| crystal | space group | case | functional | remark | result | experiment |
|---|---|---|---|---|---|---|
| ordered Cd0.2Zn0.8S0.6Te0.4 | R3m | under 1 GPa | HSE06 | - | lowest zone-center optical phonon frequency (negative if imaginary) 28.80 1/cm | - |
| Ca1 Cu4 P2 | R-3m | under biaxial strain of +0.5% in the (0001) plane | r2SCAN | - | average volume per atom 14.8 Å³ per atom | - |
| zinc orthovanadate | P-1 | under 15 GPa | Hartree-Fock | - | lowest zone-center optical phonon frequency (negative if imaginary) -54.21 1/cm | - |
| alane | Immm | - | optB88-vdW | - | average volume per atom 9.2 Å³ per atom | AlH3 (Pnnm): volume = 9.52 Å³/atom (293 K, diffraction) |
| Al3 Fe1 Y1 Zr1 | R3m | - | HSE06 | - | calculated energy band gap 0.00 eV | - |
| 15R-silicon carbide | - | - | non-SCC DFTB (tight binding) | - | lowest zone-center optical phonon frequency (negative if imaginary) 171.8 1/cm | - |
| Ba1 Ga1 | Cmcm | - | PBEsol | - | average volume per atom 32.9 Å³ per atom | - |
| Br1 Cl1 H2 K4 O2 | Pm | - | r2SCAN | - | density 2.311 g/cm³; mean NN distance 2.040 Å; unit-cell parameter a 6.570 Å; lattice constant b 4.227 Å; c-axis length 8.318 Å; angle β between the conventional lattice vectors a and c 108.0 ° | - |
| AuCrS2 | R-3m | -1% biaxial strain in the (10-10) plane | WC | - | net magnetic moment μ 0.00 Bohr magnetons per atom | - |
| ordered Sr0.5Ca0.5O2 | C2 | - | PET-OMat-S (machine-learned potential) | - | average volume per atom 14.4 Å³ per atom | - |
| Cr1 F6 Y1 | R-3 | under biaxial strain of -4.5% in the (0001) plane | PBEsol | - | average volume per atom 15.4 Å³ per atom | - |
| ordered Sn0.375Si0.625 | P-43m | - | HSE06 | - | effective mass of electrons 0.18 m0 | - |
| CsCl-type PdCu | - | - | PBEsol | without LO-TO splitting | highest phonon wavenumber at q = 0 (without LO–TO splitting) 223 1/cm | - |
| pyrite-type SiN2 | - | +2% [111] uniaxial strain, lateral dimensions fixed | M05 | - | calculated energy band gap 6.98 eV | - |
| magnesium silicide | Fm-3m | under biaxial strain of -2% in the (111) plane | PBEsol | - | lowest zone-center optical phonon frequency (negative if imaginary) 268.0 1/cm | - |
| HgSbO2I | P21/m | - | PBEsol | - | isotropic aggregate V_S 1.428 km s⁻¹; θ_D from elastic constants 166.5 K | - |
| Br1 Cl5 Ge1 K1 Tl1 | Imm2 | - | r2SCAN | - | average volume per atom 27.1 Å³ per atom | - |
| Ga4 N3 Sb1 | Pm | - | r2SCAN | - | lowest zone-center optical phonon frequency (negative if imaginary) 80.90 1/cm | - |
| magnesium hexafluorotitanate | Fm-3m | using the MgZrF6 cell parameters | r2SCAN | - | lowest zone-center optical phonon frequency (negative if imaginary) 94.24 1/cm; average high-frequency dielectric constant 2.081; orientationally averaged refractive index in the long-wavelength limit 1.443; refractive index difference n_e − n_o 0.000 | - |
| copper metavanadate | P-1 | - | PBEsol+DMFT | - | largest paramagnetic-state d-shell local moment at long times 0.773 μB; maximum short-time (τ = 0) d-shell moment 1.452 μB | - |
| Ge3 Pb1 Si1 Sn7 | P3m1 | under 4.5 GPa | PBEsol | - | calculated energy band gap 0.00 eV | - |
| P1 Rb3 Se4 | I-43m | - | GW (G0W0 from PBE) | - | calculated E_g^dir 3.754 eV | - |
| Co2 Ge2 Zn1 | P-3m1 | using the Co2SiGe2 cell parameters | HISS | - | calculated energy band gap 0.00 eV | - |
| delafossite PtCoO2 | - | under 15 GPa | PBEsol | - | average volume per atom 9.6 Å³ per atom | - |